Simulation summary

cadmium titanate in Pnma, under uniaxial strain of -0.8% in the [001] direction
functional: r2SCAN meta-GGA
mean atomic volume: 11.0 Å3/atom
measured: unstrained CdTiO3 (Pna21): volume 11.03 Å³/atom (diffraction)

Cu2ZnSnS4 in Pm
functional: PET-OMat-S+D3(BJ) (machine-learned potential)
configurational energy (Pmn21 ordering taken as zero): 37.44 meV per atom

Co3Zn2 in P4/mmm
functional: optPBE-vdW
mean atomic volume: 12.0 Å3/atom

Ag2 Li1 Se4 Ta1 in I-4, under uniaxial strain of -1.5% in the [100] direction
functional: r2SCAN meta-GGA
strain energy E_s: 0.445 meV per atom
stress along the uniaxial loading direction (positive for tension): -0.357 GPa

Cs2InBiBr6 in Fm-3m, +2% biaxial strain in the (001) plane
functional: B3LYP
theoretical direct gap E_g,dir: 2.035 eV

Sc6CuTeSe in P-6
functional: r2SCAN+SOC
density of states within about 0.4 eV of the Fermi energy: 1.003 states/eV per atom

FeGe2F6 in P-1, -3% biaxial strain in the (001) plane
functional: rev-vdW-DF2
magnetic moment per atom: 0.44 μB/atom

Fe2 Sn1 in P63/mmc
functional: AM05
remark: doubtful: it includes the strain energy of another functional's geometry
E_f: 0.15 eV per atom

N1 Ti2 Zn1 in R-3m, under uniaxial strain of +2.4% in the [1-100] direction
functional: r2SCAN meta-GGA
lattice parameter c: 19.83 Å
crystallographic density D_x: 5.540 g/cm3
nearest-neighbor distance averaged over all atoms: 2.248 Å
minimum first-shell distance around Ti: 2.072 Å
longest center-to-vertex distance in the Ti coordination polyhedron: 2.103 Å
mean strain normal to the load axis: -0.566 %

Ti2ZrSe5Te in P3m1, -3% biaxial strain in the (0001) plane
functional: optPBE-vdW
mean atomic volume: 24.1 Å3/atom

C2 Hf3 Mo2 N3 in R3m, P = 5 GPa
functional: r2SCAN meta-GGA
length of lattice vector a: 3.212 Å
lattice parameter c: 37.77 Å
crystallographic density D_x: 11.71 g/cm3
nearest-neighbor distance averaged over all atoms: 2.186 Å

Co4 Ge1 La2 Sb3 in P-4m2
functional: SevenNet-0 (machine-learned potential)
lowest zone-centre optic mode frequency (negative when imaginary): 47.49 1/cm